{"compound": "CuGaOTe", "space_group": "R3m", "system": "at 2 GPa", "method": "DFT (r2SCAN)", "remark": "doubtful", "⟨v_F⟩ [10⁵ m/s]": 6.037}
{"compound": "Sc6InN7", "space_group": "R-3m", "system": "+0.75% uniaxial strain along [11-20]", "method": "DFT (PBE)", "atomic volume [Å³ per atom]": 11.8}
{"compound": "KInF4", "space_group": "I-4m2", "system": "on the lattice of KGaF4", "method": "DFT (PBE)", "average nearest-neighbor distance ⟨d_NN⟩ [Å]": 2.115, "In-site bond length averaged over the 4 nearest neighbours [Å]": 2.004}
{"compound": "In", "space_group": "I41/amd", "experimental value": "In (I4/mmm): band gap = 0 eV (a metal, no gap)", "method": "DFT-LDA", "calculated electronic band gap [eV]": 0.00}
{"compound": "CsCl-type MgSc", "system": "+1.6% uniaxial strain along [110]", "method": "DFT (r2SCAN)", "crystal density [g/cm^3]": 2.450, "average nearest-neighbor distance ⟨d_NN⟩ [Å]": 3.113, "minimum distance from Sc to its nearest neighbors [Å]": 3.113, "maximum distance from Sc to its first-shell neighbors [Å]": 3.136, "mean lateral strain ε_lat [%]": -0.370}
{"compound": "Al2InGaO6", "space_group": "R3", "method": "MACE-MPA-0+D3(BJ) (machine-learned potential)", "E_f [eV/atom]": -2.55}
{"compound": "GaTaGe2", "space_group": "P63mc", "method": "DFT (r2SCAN)", "E_f [eV/atom]": 0.36}
{"compound": "TiGeO4", "space_group": "Cmmm", "system": "on the lattice of SnGeO4", "method": "hybrid DFT (HSE06)", "calculated electronic band gap [eV]": 2.15}
{"compound": "CuRh2Se4", "space_group": "Fd-3m", "system": "+1% biaxial strain in the (110) plane", "method": "CHGNet 0.3.0 (machine-learned potential)", "strain-induced change in total energy [meV atom⁻¹]": 0.547, "⟨σ_∥⟩ (tension positive) [GPa]": 0.390}
{"compound": "Cs2NaBr3", "space_group": "P-3m1", "method": "DFT (PBEsol)", "atomic volume [Å³ per atom]": 38.9}
{"compound": "Sb2S3", "system": "sheet", "method": "hybrid DFT (HSE06)", "electron affinity [eV]": 4.83}
{"compound": "HSnPO3", "system": "two-dimensional (2D) nanosheet", "method": "HSE06@PBE", "calculated electronic band gap [eV]": 5.24}
{"compound": "NaMgBi", "space_group": "P4/nmm", "method": "PET-OMAD-S (machine-learned potential)", "modulus of rigidity (Hill average) [GPa]": 13.70, "Young's modulus (Voigt–Reuss–Hill average) [GPa]": 34.54, "c11 [GPa]": 54.83, "c12 [GPa]": 9.16, "c13 [GPa]": 11.51, "c33 [GPa]": 43.45}
{"compound": "Mn2P2S3Se3", "space_group": "Cm", "system": "-1.5% biaxial strain in the (001) plane, other dimensions held", "experimental value": "unstrained MnPS1.5Se1.5 (alloy, layered rhombohedral, MnPSe3 type, R-3): ordered moment = 4.37 μB (for Mn, 15 K, neutron magnetic PDF)", "method": "DFT-LDA", "largest local magnetic moment (spin contribution) [μ_B]": 4.382, "strain-induced change in total energy [meV atom⁻¹]": 4.043, "⟨σ_∥⟩ (tension positive) [GPa]": -2.211}
{"compound": "CoPtNi6", "space_group": "P4/mmm", "method": "DFT (PBE)", "net spin moment [μB per atom]": 0.75}
{"compound": "In2GaAlN4", "space_group": "P3m1", "system": "+0.5% biaxial strain in the (0001) plane", "method": "DFT (PBEsol)", "calculated direct band gap [eV]": 0.474}
{"compound": "Hf3NbO8", "space_group": "P4/mmm", "method": "DFT (PBE)", "remark": "doubtful", "density of states within about 0.4 eV of the Fermi energy [states/eV per atom]": 0.308}
{"compound": "RuCoAl2", "space_group": "P4mm", "method": "DFT (PBEsol)", "atomic volume [Å³ per atom]": 12.3}
{"compound": "W2Ti2C3Si", "space_group": "P-3m1", "system": "+2.4% shear strain between [11-20] and [1-100]", "method": "DFT (PBEsol)", "density of states within about 0.4 eV of the Fermi energy [states/eV per atom]": 0.401, "strain-induced change in total energy [meV atom⁻¹]": 2.710, "stress in shear [GPa]": 3.167}
{"compound": "ordered Na0.25Rb0.75H", "space_group": "Pmmm", "method": "DFT (r2SCAN)", "E_f [eV/atom]": -0.21}
{"compound": "MgNiZn", "space_group": "Imma", "system": "at 12 GPa", "method": "DFT (r2SCAN)", "density of states within about 0.2 eV of the Fermi energy [states/eV per atom]": 0.388}
{"compound": "InGaAlP3", "space_group": "P63mc", "method": "PET-OMat-S (machine-learned potential)", "bulk elastic modulus [GPa]": 70}
{"compound": "K2TaBiO6", "space_group": "Amm2", "method": "SevenNet-l3i5 (machine-learned potential)", "bulk elastic modulus [GPa]": 88}
{"compound": "CsK3Hg4Sb4", "space_group": "P2/m", "system": "+4.5% uniaxial strain along [100]", "method": "DFT (PBE)", "stress along the uniaxial loading direction (positive for tension) [GPa]": 1.858}